compound  space group  case  method  remark  result  experiment
LiMgInO₃  Imm2  -  DFT-PBEsol  -  V/N 10.3 Å³/atom  -
In₂AlNSb₂  P3m1  -  DFT-HSE06  -  V/N 25.8 Å³/atom  -
ZnTe  P6₄22  +0.75% uniaxial strain along [0001]  DFT-PBEsol  without LO-TO splitting  top zone-centre optical mode 199 cm⁻¹  unstrained ZnTe (zinc blende, F-43m): highest zone-centre phonon 177 cm⁻¹ (single crystal, 300 K, off-resonance Raman)
Ba₃TiZr₂O₉  P3̄m1  -  DFT-PBEsol  -  V/N 13.9 Å³/atom  -
CsAuZrF₆  C2  -  DFT-PBEsol  -  formation energy from the elements -2.73 eV atom⁻¹  -
Nb  Im-3m  -  vdW-DF2  -  V/N 19.2 Å³/atom  volume 18.07 Å³/atom (diffraction)
In₂NSb  P3m1  -  DFT-r2SCAN  -  V/N 22.8 Å³/atom  -
BaGa2Se2Te2  Cccm  -  DFT-r2SCAN  -  length of lattice vector a 6.581 Å; cell parameter along the b axis 11.92 Å; lattice parameter c 11.80 Å; density 4.952 g/cm3; ⟨dNN⟩ 2.639 Å  -
Al3B2P3As2  R3m  +1.5% biaxial strain in the (0001) plane  DFT-PBEsol  -  softest optical mode frequency at q = 0 (negative if unstable) 63.06 cm⁻¹  -
Heusler Co₂FeSn  Fm3̄m  -  r2SCAN+rVV10  -  density of states N(E) averaged over approximately EF ± 0.2 eV 0.144 states/eV per atom; near-EF spin polarization 96.54 %; maximum site-projected spin moment 3.202 μB  -
AlB2-type NbB₂  -  +1.2% shear strain between [11-20] and [0001]  DFT-r2SCAN  -  softest optical mode frequency at q = 0 (negative if unstable) 422.3 cm⁻¹  -
Ba₃GeS₃O₂  Cmm2  -  mBEEF  doubtful  electron band mass 0.76 m0  -
MgSn₃O₄  Amm2  -  DFT-HSE06  -  electron band mass 0.31 m0  -
HfZrS4  P-3m1  -  r2SCAN+D3(BJ)  -  V/N 22.4 Å³/atom  -
HfTaSi₂C₄  P3m1  -  SevenNet-0 (machine-learned potential)  -  K0 218 GPa  -
CuPtF₆  R3̄  -1% uniaxial strain along [0001]  SevenNet-0 (machine-learned potential)  -  V/N 13.0 Å³/atom  unstrained CuPtF6 (P-1): volume 12.28 Å³/atom (diffraction)
rock-salt BaO  Fm-3m  -1.2% biaxial strain in the (001) plane  r2SCAN+D4  -  V/N 20.8 Å³/atom  -
Ta₂NbIn  P4/mmm  -  MACE-MPA-0 (machine-learned potential)  -  single-crystal elastic constant C44 79.25 GPa; Voigt-Reuss-Hill Poisson ratio ν_VRH 0.339; longitudinal wave velocity of the polycrystalline aggregate 4.383 km s⁻¹; polycrystalline shear wave velocity 2.165 km s⁻¹; Debye temperature (elastic) 271.5 K  -
Sr₂CuInO₃Se  P4/nmm  on the lattice of Sr2CuInO3S  evGW0@r2SCAN  -  theoretical electronic band gap 1.87 eV  unstrained Sr2CuInO3Se (P4/nmm): band gap 1.88 eV (powder, diffuse reflectance)
TiIrGe  P6̄m2  -  DFT-HSE06  -  Debye temperature (elastic) 373.0 K  TiIrGe (Pnma): Debye temperature 399 K (polycrystal, calorimetric, T^3 term of low-temperature specific heat)
ordered In₀.₅Al₀.₅N  P3m1  +0.5% uniaxial strain along [0001]  PET-MAD-S 1.6 (machine-learned potential)  -  strain energy 0.327 meV atom⁻¹; uniaxial stress σ (positive in tension) 1.584 GPa  -
Mg₄Bi₂AsPO₁₂  Amm2  -  DFT-r2SCAN  -  length of lattice vector a 5.343 Å; cell parameter along the b axis 7.854 Å; lattice parameter c 12.09 Å; density 5.324 g/cm3; ⟨dNN⟩ 1.823 Å; maximum first-shell bond length around arsenic 1.691 Å  -
ordered Ba₀.₅Sr₀.₅Si₂  F4̄3m  -  DFT-HSE06  -  theoretical smallest valence-to-conduction band gap at the same k-point 1.029 eV; hole effective mass (harmonic mean over directions) 0.267 m0; Voigt–Reuss–Hill shear modulus 21.27 GPa; VRH Young's modulus 51.85 GPa; single-crystal elastic constant C11 57.67 GPa; single-crystal elastic constant C12 17.28 GPa  -
CsKCdS2  P3m1  -  DFT-PBEsol  -  softest optical mode frequency at q = 0 (negative if unstable) 15.48 cm⁻¹  -